{"formula": "Pt7 Sb2 Sn1(1 0 0) slab", "sg": "I4/mmm, #139", "case": "7.9 Å film", "xc": "HSE06", "DOS near E_F (about ±0.2 eV) [states/eV per atom]": 0.328}
{"formula": "infinite-layer SrCuO2", "sg": "P4/mmm, #123", "case": "nickel atom occupying a copper lattice site (NiCu), 1 in 8", "xc": "r²SCAN", "remark": "doubtful: the run may have ended in a false, metastable or unconverged electronic or spin state", "DOS near E_F (about ±0.4 eV) [states/eV per atom]": 0.224, "spin polarisation of the electronic states near the Fermi level [%]": -27.08, "M_tot per cell [Bohr magnetons]": 1.874}
{"formula": "Mg1 Pd9 Ta2", "sg": "P4/mmm, #123", "case": "molybdenum atom occupying a tantalum lattice site (MoTa), 1 in 8", "xc": "BEEF-vdW", "remark": "doubtful", "M_tot per cell [Bohr magnetons]": 2.215}
{"formula": "Ge2 In4 Sr3", "sg": "C2/m, #12", "xc": "r²SCAN", "theoretical energy band gap [eV]": 0.00}
{"formula": "Sn1 Y2 Zn1(0 1 0) slab", "sg": "P21/m, #11", "case": "8.4 Å film", "xc": "HSE06", "DOS near E_F (about ±0.2 eV) [states/eV per atom]": 0.696}
{"formula": "C2 Fe1 Sc1(1 0 0) slab", "sg": "P4/nmm, #129", "case": "9.9 Å film", "xc": "r²SCAN", "DOS near E_F (about ±0.2 eV) [states/eV per atom]": 0.297, "spin polarisation of the electronic states near the Fermi level [%]": 1.15, "largest local spin magnetic moment μ_spin [Bohr magnetons]": 2.832}
{"formula": "Ba1 F6 V1", "sg": "R-3m, #166", "xc": "HISS", "largest local spin magnetic moment μ_spin [Bohr magnetons]": 0.839}
{"formula": "chalcopyrite ZnGeP2", "case": "nickel atom occupying a zinc lattice site (NiZn), 1 in 8", "xc": "r²SCAN", "substitutional energy [eV]": 0.81}
{"formula": "V", "sg": "Pm-3n, #223", "xc": "CHGNet 0.3.0 (machine-learned potential)", "volume per atom [A^3/atom]": 13.5, "experimental value": "V (Im-3m): volume 13.78 Å³/atom (diffraction)"}
{"formula": "H4 La2 Po1", "sg": "R-3m, #166", "case": "neutral polonium monovacancy (VPo), 49-atom cell, from the pure elements", "xc": "N12", "remark": "doubtful: it includes the strain energy of another functional's geometry", "formation energy [eV]": 2.87}
{"formula": "Bi1 F5 Ni1", "sg": "C2/c, #15", "case": "chlorine atom occupying a fluorine lattice site (ClF) (site 1 of 3), 1 in 20", "xc": "LDA+U", "remark": "not the ground state", "M_tot per cell [Bohr magnetons]": 8, "largest local spin magnetic moment μ_spin [Bohr magnetons]": 1.772}
{"formula": "AcZnAsO", "sg": "P4/nmm", "case": "(101) surface, 11.3 Å film", "xc": "HSE06", "surface energy per unit area [J m-2]": 0.77}
{"formula": "4Ha-TaSe2", "case": "gallium atom occupying a tantalum lattice site (GaTa) (site 1 of 3), 25% Ga", "xc": "LDA", "DOS near E_F (about ±0.4 eV) [states/eV per atom]": 0.660}
{"formula": "Ag7 Al3", "sg": "Pm, #6", "case": "cadmium atom occupying a silver lattice site (CdAg) (site 3 of 7), 1 in 28", "xc": "r²SCAN", "unit-cell parameter a [angstrom]": 4.030, "lattice constant b [angstrom]": 4.051, "unit-cell edge length c [angstrom]": 10.42, "average bond length at the dopant site (12 nearest neighbors) [angstrom]": 2.913, "volume change per atom [%]": 0.431}
{"formula": "WPt3Cu2", "sg": "P4/mmm", "case": "(110) surface, 5.9 Å film", "xc": "MS-PBEl", "work function Φ [eV]": 5.04}
{"formula": "Ti5Zn4Al", "sg": "P4/mmm", "xc": "PBEsol", "theoretical energy band gap [eV]": 0.00}
{"formula": "Mg2 Ni1 Rh1 Sb2", "sg": "Ibam, #72", "xc": "MACE-MPA-0 (machine-learned potential)", "ΔH_f [eV/atom]": -0.43}
{"formula": "Pb4SnS4Se", "sg": "Cm", "case": "neutral S vacancy (site 1 of 4), 30-atom cell", "xc": "r²SCAN", "mean outward NN displacement Δr around the defect [angstrom]": -0.082, "largest host-atom relaxation distance [angstrom]": 0.237}
{"formula": "Mo6CoAg", "sg": "Pm-3", "case": "Pt substituting for Ag, 1 in 4", "xc": "r²SCAN", "remark": "doubtful", "M_tot per cell [Bohr magnetons]": 10.13}
{"formula": "F6 Sr1 Ti1(11-20) slab", "sg": "R-3m, #166", "case": "3.6 Å film", "xc": "HISS", "remark": "doubtful: it includes the strain energy of another functional's geometry", "surface energy per unit area [J m-2]": 0.19}
{"formula": "In4 Pd1(0 0 1) slab", "sg": "P4/nbm, #125", "case": "17.4 Å film", "xc": "PBEsol", "⟨d_NN⟩ [angstrom]": 2.753, "geometric slab thickness excluding atomic radii [angstrom]": 14.43, "shortest interatomic distance [angstrom]": 2.723}
{"formula": "Ba1 O3 Pd1(0 1 0) slab", "sg": "C2/m, #12", "case": "5.6 Å film", "xc": "HISS", "remark": "doubtful: it includes the strain energy of another functional's geometry", "surface energy per unit area [J m-2]": 0.73}
{"formula": "ilmenite-type LiNbO3", "case": "vanadium atom occupying a niobium lattice site, 1 in 8", "xc": "HSE06", "substitutional energy [eV]": 1.36}
{"formula": "Y2VPO8", "sg": "I-4m2", "case": "N substituting for P, 1 in 4", "xc": "DD-RSH-CAM", "theoretical width of the largest electronic gap close to E_F [eV]": 6.203, "theoretical energy separation between the highest filled and lowest empty states [eV]": 6.203}
{"formula": "Ca2Pd4SnGe3", "sg": "C222", "case": "Zn substituting for Ge (4-fold site), 1 in 9", "xc": "r2SCAN+SOC", "DOS near E_F (about ±0.4 eV) [states/eV per atom]": 0.454}
{"formula": "MnFe", "sg": "P-6m2", "case": "(11-20) surface, 6.1 Å film", "xc": "PET-OMat-S (machine-learned potential)", "surface energy per unit area [J m-2]": 2.85}
{"formula": "Cl4 Na1 O1 Ta1", "sg": "C2/m, #12", "xc": "r2SCAN+D3(BJ)", "volume per atom [A^3/atom]": 22.2}
{"formula": "Ag1 La1 O1", "sg": "P4/nmm, #129", "case": "lead atom occupying a silver lattice site (PbAg), 1 in 8", "xc": "OFR2", "remark": "doubtful: it includes the strain energy of another functional's geometry", "substitutional energy [eV]": -0.40}
{"formula": "Hf1 N4 Ta1 Ti2", "sg": "P3m1, #156", "xc": "r2SCAN+D3(BJ)-ATM+SOC", "DOS near E_F (about ±0.4 eV) [states/eV per atom]": 0.365}
{"formula": "Cl4 Cs2 I2 Ir1", "sg": "I4/mmm, #139", "xc": "MACE-MPA-0 (machine-learned potential)", "remark": "doubtful: it relaxed to a cell whose proportions differ from the given one's by over 8%", "ΔH_f [eV/atom]": -1.21}
{"formula": "C15 ZrMo2", "sg": "Fd-3m, #227", "case": "scandium atom occupying a zirconium lattice site (ScZr), 1 in 8", "xc": "PBEsol", "substitutional energy [eV]": 0.36}
{"formula": "Cu2 Ga1 Te4 Zn1", "sg": "I-42m, #121", "case": "neutral copper on the zinc site (CuZn), 32-atom cell, from the pure elements", "xc": "r²SCAN", "formation energy [eV]": 0.92}